Simulation summary

PBE gives a freestanding sheet of W2NbS6 [No. 8] (2 monolayers) a density of states within about 0.2 eV of the Fermi level of 0.370 states/eV per atom.
PBE predicts that the (110) facet of beta-brass (ZnCu) (10.5 Å thick film) has a surface energy of 1.08 J/m².
PBE+SOC gives the (010) surface of Ga3P2As [Imm2] (11.7 Å film) an ionization potential of 5.11 eV.
PBE predicts that a neutral vacant Hf site in MoHfN2 [No. 187] (pure-element reservoirs, 32-atom supercell) has a defect formation energy of 2.93 eV.
PBE gives the (010) facet of WHfO4 [No. 65] (10.5 Å thick film) a mean distance to the nearest neighbour of 1.998 Å, a distance between the film's outermost nuclei of 9.528 Å and a shortest distance between two atoms of 1.913 Å.
PBEsol gives Fe2AlCo3 [No. 164] a volume of 11.2 Å³ per atom.
PBEsol predicts that Ca3NAs [No. 62] has a volume of 21.0 Å³ per atom. In the lab, it shows a volume of 21.54 Å³/atom (diffraction).
PBE gives BiTa [No. 109] a volume of 23.2 Å³ per atom.